Computed values

Formula, Symmetry, System, Theory, Remark, Result, experiment
B7P3As2Sb2, R3m, -, PBEsol, -, lowest optical phonon at the zone centre (negative if imaginary) 66.43 cm⁻¹; mean lattice thermal conductivity at 300 K 152.2 W/(m K); lattice thermal conductivity across the c axis at 300 K 201.6 W/(m K); lattice thermal conductivity along the c axis at 300 K 53.46 W/(m K); mean lattice thermal conductivity at 300 K with a single isotope of each element 173.1 W/(m K), -
TiHfB4, "P6/mmm, hexagonal", 1 + 1 superlattice, PBEsol, -, electrons' mean free path at 300 K 42.33 nm, -
Cu8NbTaTi2, "C2/m, monoclinic", +2% biaxial strain in the (010) plane, PBEsol, -, "density of states within about 0.4 eV of the Fermi level 0.442 states/eV per atom; energy relative to the unstrained cell 11.51 meV/atom; mean in-plane stress, positive in tension 6.925 GPa", -
Mo3S3SeTe2, "Cm, monoclinic", -, HSE06+D3(BJ), -, theoretical smallest direct gap 1.295 eV; hole mass (harmonic mean over directions) 0.898 m_e, -
Au3PtGa4, P4/mmm, -, optB88-vdW, -, density of states within about 0.2 eV of the Fermi level 0.312 states/eV per atom, -
Li4AgCl5, R3m, +1% uniaxial strain along [1-100], r2SCAN, -, theoretical smallest direct gap 3.204 eV, -
Ru2ZrSc, "Fm-3m, cubic", -, r2SCAN, -, elastic constant C44 65.26 GPa; Poisson's ratio (Hill average) 0.299; longitudinal speed of sound in a polycrystal 5.862 km/s; transverse speed of sound in a polycrystal 3.142 km/s; elastic Debye temperature 407.9 K, -
RuYGe3, "I4mm, tetragonal", -, HSE06, -, bulk modulus 115 GPa, -
MgZnO2, P-4m2, -1% uniaxial strain along [001], WC, -, theoretical band gap 1.9 eV, Mg0.5Zn0.5O (alloy): band gap 4.5 eV (film)
chalcopyrite MgSiP2, I-42d, -, GAM, -, volume 21 Å³/atom, volume 20.65 Å³/atom (diffraction)
Cd5SSeTe3, "R3m, rhombohedral", +0.8% uniaxial strain along [0001], PBEsol, without LO-TO splitting, highest zone-center phonon frequency 265 cm-1, -
HfTeH2, "R3m, rhombohedral", -, optB88-vdW, -, elastic Debye temperature 351.1 K, -
Al3AgAs2Te2, "P-4m2, tetragonal", -1.6% biaxial strain in the (100) plane, r2SCAN, -, lattice constant c 12.21 Å; density 4.732 g/cm³; mean distance to the nearest neighbour 2.534 Å; shortest distance from Ag to its first shell of neighbours 2.739 Å; longest distance from Ag to its first shell of neighbours 2.751 Å; strain normal to the (100) plane 1.167 %, -
ZnIn2MgF6, "Fm-3m, cubic", -, r2SCAN, -, lowest optical phonon at the zone centre (negative if imaginary) 34.49 cm⁻¹; mean electronic relative permittivity 3.656; long-wavelength refractive index (mean over directions) 1.912; birefringence (extraordinary less ordinary index) 0.000, -
CuRbSe, "P63/mmc, hexagonal", -, PBEsol, -, hole mass (harmonic mean over directions) 0.162 m_e, -
SBr, Aea2, at 4 GPa, PET-OMat-S+D3(BJ) (machine-learned potential), -, lowest optical phonon at the zone centre (negative if imaginary) 37.89 cm⁻¹, -
In2CdSiO6, "R3, rhombohedral", -, HSE06, -, mean electron effective mass 0.25 m_e, -
GaYSc2N4, "C2/m, monoclinic", -, HSE06, -, bulk modulus 198 GPa, -
Zn4CdSeTe4, "R3m, rhombohedral", +2.4% biaxial strain in the (10-10) plane, HISS, -, volume 29 Å³/atom, -
Rb2AuH5, I4mm, -, G0W0+BSE, -, binding energy of the lowest direct exciton 1.419 eV; energy of the lowest bright exciton 3.052 eV, -
K2PdSe2, Immm, -, CHGNet 0.3.0 (machine-learned potential), without LO-TO splitting, highest zone-center phonon frequency 203 cm-1, -
CuZnPt2Ba4Sb4, "Imm2, orthorhombic", -3% uniaxial strain along [001], PET-OMat-S (machine-learned potential), -, "energy relative to the unstrained cell 5.497 meV/atom; uniaxial stress, positive in tension -1.970 GPa", -
ilmenite-type SnZnO3, -, +3.6% uniaxial strain along [0001], HSE06, -, "theoretical smallest direct gap 3.381 eV; energy relative to the unstrained cell 8.386 meV/atom; uniaxial stress, positive in tension 6.532 GPa", "unstrained SnZnO3 (R-3): band gap 3.7 eV (powder, optical absorption)"
Al4Zn3La2Ag, "P-4m2, tetragonal", -, PBEsol, -, formation energy -0.4 eV/atom, -